Simulation summary

Ta2TiSi2C5 [No. 156], (11-20) biaxial strain, ε = -4.5% by r2SCAN meta-GGA (remark: without LO-TO splitting) -> highest-frequency Γ mode without LO–TO splitting 838 cm⁻¹
BaAl2As2 [No. 166] by PET-OMat-S (machine-learned potential) (remark: without LO-TO splitting) -> highest-frequency Γ mode without LO–TO splitting 399 cm⁻¹
CaAg2 [No. 74], (010) biaxial strain, ε = +3% by DFT (PBEsol) (remark: without LO-TO splitting) -> highest-frequency Γ mode without LO–TO splitting 202 cm⁻¹
rutile GeO2 [No. 136], +3% shear deformation between [001] and [110] by HSE06 hybrid DFT (remark: without LO-TO splitting) -> highest-frequency Γ mode without LO–TO splitting 867 cm⁻¹; vs experiment: unstrained GeO2 (rutile-type, P42/mnm): highest zone-centre phonon = 873 cm⁻¹ (300 K, micro-Raman spectroscopy)
Mn2RuC6As6 [No. 162] by DFT (PBEsol) (remark: without LO-TO splitting) -> highest-frequency Γ mode without LO–TO splitting 1074 cm⁻¹
Nb3Ru4Cu [No. 139] by r2SCAN meta-GGA (remark: without LO-TO splitting) -> highest-frequency Γ mode without LO–TO splitting 271 cm⁻¹
Li2CrOCl5 [No. 8] by PET-OMat-S (machine-learned potential) (remark: without LO-TO splitting) -> highest-frequency Γ mode without LO–TO splitting 945 cm⁻¹
Ni3In [No. 194] by DFT (PBEsol) (remark: without LO-TO splitting) -> highest-frequency Γ mode without LO–TO splitting 272 cm⁻¹
HgCdSSe [R3m] by r2SCAN meta-GGA (remark: without LO-TO splitting) -> highest-frequency Γ mode without LO–TO splitting 256 cm⁻¹
AlAsSiSe [No. 156] by rev-vdW-DF2 (remark: without LO-TO splitting) -> highest-frequency Γ mode without LO–TO splitting 483 cm⁻¹
Hf2CrN [No. 71], at the lattice parameters of Hf2TiN by r2SCAN meta-GGA (remark: without LO-TO splitting) -> highest-frequency Γ mode without LO–TO splitting 592 cm⁻¹
Cs2NiBr5 [No. 107] by DFT (PBEsol) (remark: without LO-TO splitting) -> highest-frequency Γ mode without LO–TO splitting 282 cm⁻¹
W3Mo3SnGe [R3] by PET-MAD-S 1.6 (machine-learned potential) (remark: without LO-TO splitting) -> highest-frequency Γ mode without LO–TO splitting 232 cm⁻¹
BeSe [No. 136], +1% [001] uniaxial strain by GFN1-xTB (tight binding) (remark: without LO-TO splitting) -> highest-frequency Γ mode without LO–TO splitting 606 cm⁻¹; vs experiment: BeSe (F-43m): highest zone-centre phonon = 501 cm⁻¹ (film, Raman scattering)
1T-NbSe2 [P-3m1], +5.4% shear strain between [11-20] and [0001] by r²SCAN+D3(BJ) (remark: without LO-TO splitting) -> highest-frequency Γ mode without LO–TO splitting 311 cm⁻¹
LuTaS4 [No. 13] by HSE03 (remark: without LO-TO splitting) -> highest-frequency Γ mode without LO–TO splitting 438 cm⁻¹